tetragonal Al2 Ir3 Ta1 (space group P4/mmm), under 10 GPa / TPSS / D(E) averaged from about 0.2 eV below to about 0.2 eV above EF: 0.256 states/eV per atom
orthorhombic Mg6 Pb2 S1 Se4 Te3 (space group Fmm2) / PBEsol / hole conductivity effective mass (directional harmonic mean): 1.915 m_0
cubic BaSnO3 (space group Pm-3m) / PBEsol / volume per atom: 14.0 Å³/atom; vs measured: volume 13.87 Å³/atom (diffraction)
CS2 (space group P42/mnm), +2.25% biaxial strain in the (001) plane / DD-RSH-CAM / calculated minimum vertical band gap: 6.051 eV
orthorhombic Fe1 Hf2 Sn2 Zr4 (space group Amm2) / PBEsol / ΔEf: -0.41 eV atom⁻¹
rhombohedral ordered Ba0.5Sr0.5In (space group R3m) / HSE06 / volume per atom: 39.6 Å³/atom
Cu2CdGeS4 (space group Aem2) / PET-MAD-S 1.6 (machine-learned potential) / ΔEf: -0.53 eV atom⁻¹
monoclinic O6 P4 S1 (space group P21/c), under 3 GPa / r2SCAN+rVV10 / calculated VBM–CBM gap: 2.97 eV
Cs2SnCl6 (space group I4/mmm), started as P21/c / vdW-DF-cx (remark: doubtful: it includes the strain energy of another functional's geometry) / ΔEf: -1.73 eV atom⁻¹
rhombohedral Cd1 Cr2 O6 Ti1 (space group R3) / HSE06 / maximum local spin moment: 2.633 μ_B
trigonal Mn1 S2 (space group P-3m1), +1.2% (0001) biaxial strain / rev-vdW-DF2+SOC / D(E) averaged from about 0.2 eV below to about 0.2 eV above EF: 0.469 states/eV per atom / maximum local spin moment: 2.785 μ_B / maximum absolute m_orb over all atomic sites: 0.001 μ_B; vs measured: unstrained Mn1 S2 (pyrite, Pa-3): ordered moment 5 μB (for Mn)
Sc2SeTe2 (space group R-3m), +1.6% biaxial strain in the (0001) plane / HSE06 / calculated minimum vertical band gap: 1.808 eV
CdAlNO (space group Pmc21), on the lattice of ZnAlNO / r2SCAN / electron band mass: 0.28 m_0
Ni6BBi2 (space group Fm-3m), +0.5% uniaxial strain along [110] / r2SCAN / density ρ: 11.05 g cm⁻³ / average nearest-neighbor distance: 2.143 angstrom / shortest B–neighbor distance in the first coordination shell: 1.972 angstrom / d_max from B to its first coordination shell: 1.973 angstrom / average lateral strain: -0.227 %
HfSnS2Te2 (space group Imma), +2.4% biaxial strain in the (001) plane, other dimensions held / r2SCAN / D(E) averaged from about 0.4 eV below to about 0.4 eV above EF: 0.282 states/eV per atom / strain energy per atom: 6.903 meV/atom / average of the two in-plane principal stresses (tension taken as positive): 1.613 GPa
tetragonal Al2 In1 S8 Sr2 V1 (space group P-42m) / LDA / volume per atom: 22.8 Å³/atom
tetragonal Mn1 Pd2 Pt9 (space group P4/mmm), keeping the MnCo2Pt9 lattice / PBEsol (remark: doubtful) / net magnetic moment μ: 0.33 Bohr magnetons per atom
orthorhombic Ba1 Ca1 S4 Sr2 (space group Cmmm), -3% (001) biaxial strain / PBEsol (remark: doubtful) / electron band mass: 0.40 m_0
KBa2O6I (space group R-3), +0.8% uniaxial strain along [11-20] / HSE06 / density ρ: 5.446 g cm⁻³ / average nearest-neighbor distance: 2.106 angstrom
LiIn5S4Se4 (space group P-42m), +1% uniaxial strain along [110] / HSE06 / calculated minimum vertical band gap: 2.100 eV
GdI3, sheet / PBEsol+U / EA: 4.03 eV
hexagonal Hf1 O1 (space group P-62m) / PBEsol / volume per atom: 12.2 Å³/atom
Mg2MnCdSeTe3 (space group Pm), on the lattice of Mg2CdHgSeTe3 / PBEsol / net magnetic moment μ: 0.62 Bohr magnetons per atom
orthorhombic Co2 Fe1 Pt5 (space group Imma) / SOGGA / net magnetic moment μ: 1.10 Bohr magnetons per atom